Simulation summary

We ran DFT (r2SCAN) on the 121Sb Mössbauer parameters of La<sub>2</sub>Rh<sub>3</sub>PdSb<sub>4</sub> (P-4m2, No. 115) and found that its average isomer shift relative to InSb is 1.71 mm/s.
When LiCdMoF<sub>6</sub> (P-31c, No. 163) is calculated with hybrid DFT (HSE06), the calculated minimum direct band gap is 3.40 eV.
When LaInO3 (P63cm) is calculated with DFT (r2SCAN), the modulus of rigidity is 53.2 GPa, the tensile modulus is 142 GPa, the negative ratio of transverse to axial strain is 0.33, the calculated density is 6.39 g/cc, the bulk modulus is 139 GPa and the universal anisotropy index A^U is 0.11.
When Cu(HSO4)2 (P21/c) is calculated with DFT (r2SCAN), the net magnetic moment μ is 0.08 μB per atom.
When CoRuGaAl (F-43m, No. 216) is calculated with DFT (r2SCAN), the Im ε<sub>inter</sub> at ħω = 0.5 eV is 35, the Im ε<sub>inter</sub> at ħω = 0.75 eV is 29, the Im ε<sub>inter</sub> at ħω = 1 eV is 18, the Im ε<sub>inter</sub> at ħω = 1.25 eV is 18, the Im ε<sub>inter</sub> at ħω = 1.5 eV is 17 and the Im ε<sub>inter</sub> at ħω = 2 eV is 18.
We ran DFT (r2SCAN) on CaPdGaGe<sub>2</sub> (I4mm, No. 107) and found that its NN Pd–Ga separation is 2.44 Å, its NN Pd–Ge separation is 2.49 Å and its NN Ca–Ga separation is 3.28 Å.
When Ba<sub>2</sub>Mn<sub>2</sub>P<sub>2</sub>N (C2/m, No. 12) is calculated with DFT (r2SCAN), the calculated band-gap energy is 0.00 eV.
We ran hybrid DFT (HSE06) on Cs<sub>3</sub>PuBr<sub>7</sub> (Cm, No. 8) and found that its calculated band-gap energy is 1.79 eV.
When NiPtZn (C2/m, No. 12) is calculated with DFT (r2SCAN), the net magnetic moment μ is 0.21 μB per atom.
When Na<sub>2</sub>Pb<sub>3</sub>ZrS<sub>6</sub> (C2/m, No. 12) is calculated with hybrid DFT (HSE06), the calculated minimum direct band gap is 2.11 eV, the calculated E<sub>gap</sub> with SO coupling is 1.72 eV and the calculated SOC-corrected minimum direct gap is 1.85 eV.
We ran r2SCAN+U on Cs<sub>2</sub>NaNiF<sub>6</sub> (C2/m, No. 12) and found that its 5p orbital population per Cs atom (occupied states) is 5.9, its DOS-weighted average of E − E<sub>VBM</sub> over occupied Cs 5p states is -5.44 eV, its 3d orbital population per Ni atom (occupied states) is 7.9, its DOS-weighted average of E − E<sub>VBM</sub> over occupied Ni 3d states is -3.26 eV, its 2p orbital population per F atom (occupied states) is 5.7 and its DOS-weighted average of E − E<sub>VBM</sub> over occupied F 2p states is -2.39 eV.
We ran DFT (r2SCAN) on Cu2Ag2AuZn2 (C2/m) and found that its mean interband ε″ (800–2500 nm) is 29.
We ran DFT (r2SCAN) on V<sub>5</sub>MnRu<sub>6</sub> (Cmmm, No. 65) and found that its E<sub>form</sub> is -0.32 eV/atom.
When Cs2SbH (Pnma) is calculated with r2SCAN+rVV10, the NN Sb–H separation is 1.74 Å and the NN Cs–H separation is 3.24 Å.
We ran r2SCAN+U shifted to the HSE06 gap on Ni<sub>3</sub>(P<sub>2</sub>O<sub>7</sub>)<sub>2</sub> (P1, No. 1) and found that its calculated onset–gap separation (E<sub>onset</sub> − E<sub>gap</sub>) is 0.10 eV, its photon energy at which the direct absorption coefficient reaches 10 μm⁻¹ is 0.85 eV, its optical absorption coefficient for vertical transitions at a wavelength of 589 nm is 14 per μm and its limiting efficiency of a 0.5-micrometre-thick solar cell based on the direct absorption spectrum is 22.3 %.
We ran r2SCAN+U on titanium(III) oxide (Cm, No. 8) and found that its cell volume per atom is 11.0 Å3/atom. In the lab, Ti2O3 (R-3c) shows a volume of 10.44 Å³/atom (diffraction).
We ran DFT (r2SCAN) on Ba<sub>2</sub>Pt<sub>4</sub>AgAs<sub>3</sub> (P-4m2, No. 115) and found that its ρλ product along the least favorable axis is 28.1 ×10⁻¹⁶ Ω m².
We ran DFT (r2SCAN) on Na<sub>8</sub>As<sub>2</sub>S (C2/m, No. 12) and found that its cell volume per atom is 23.7 Å3/atom.
When MgPa<sub>2</sub>S<sub>5</sub> (Pbam, No. 55) is calculated with DFT (r2SCAN), the NN Mg–S separation is 2.53 Å and the NN Pa–S separation is 2.77 Å.
We ran hybrid DFT (HSE06) on AgNiCo2F8 (Cmmm) and found that its calculated minimum direct band gap is 1.05 eV.
When Sc2ZrSnC (P4/mmm) is calculated with DFT (r2SCAN), the NN Sc–C separation is 2.26 Å, the NN Zr–C separation is 2.28 Å and the NN Zr–Sn separation is 3.19 Å.
We ran DFT (r2SCAN) on Hf<sub>5</sub>MnSb<sub>2</sub> (I4/mcm, No. 140) and found that its unscreened plasma frequency is 2.96 eV, its √⟨v_F²⟩ is 3.05 ×10⁵ m/s, its ρ<sub>0λ</sub> product is 19.3 ×10⁻¹⁶ Ω m², its minimum plasma frequency is 2.25 eV, its Drude plasma energy (maximum over directions) is 4.02 eV and its resistivity × MFP along the best axis is 11.6 ×10⁻¹⁶ Ω m².
When Pb<sub>2</sub>(IO<sub>3</sub>)(PO<sub>4</sub>) (P2<sub>1</sub>/c, No. 14) is calculated with DFT (r2SCAN), the 6s orbital population per Pb atom (occupied states) is 1.9, the DOS-weighted average of E − E<sub>VBM</sub> over occupied Pb 6s states is -4.98 eV, the 6p orbital population per Pb atom (occupied states) is 0.8, the DOS-weighted average of E − E<sub>VBM</sub> over occupied Pb 6p states is -3.29 eV, the 3p orbital population per P atom (occupied states) is 1.0 and the DOS-weighted average of E − E<sub>VBM</sub> over occupied P 3p states is -4.84 eV.
When KRhO<sub>2</sub> (R-3m, No. 166) is calculated with DFT (r2SCAN), the energy above hull (E<sub>hull</sub>) is 0.0 meV per atom, the E<sub>coh</sub> is 4.27 eV/atom and the calculated density is 5.75 g/cc.